At the DFT-r2SCAN level, B2 PdCu shows a heat of formation of -0.12 eV atom⁻¹. In experiments on it, the formation enthalpy is -25.3 kJ/mol, or -0.131 eV/atom.

According to DFT-r2SCAN, HfNb8WC8H2 (space group Cm) has an elastic shear modulus of 174 GPa and an E of 428 GPa.